Computed values

4H-SiC (space group P63mc), -0.8% uniaxial strain along [0001]; DFT (PBE); mean atomic volume: 10.5 Å³/atom; vs measured: unstrained SiC (R3m): volume 10.36 Å³/atom (diffraction)